Computed values

formula, space group, functional, average volume per atom [A^3/atom], observed
CeNi2Zn, R-3m, r2SCAN, 15.3, "CeNi2Zn (P63/mmc): volume 15.09 Å³/atom (293 K, diffraction)"
MgPd(CN)2, "R-3m, rhombohedral", r2SCAN, 12.3, -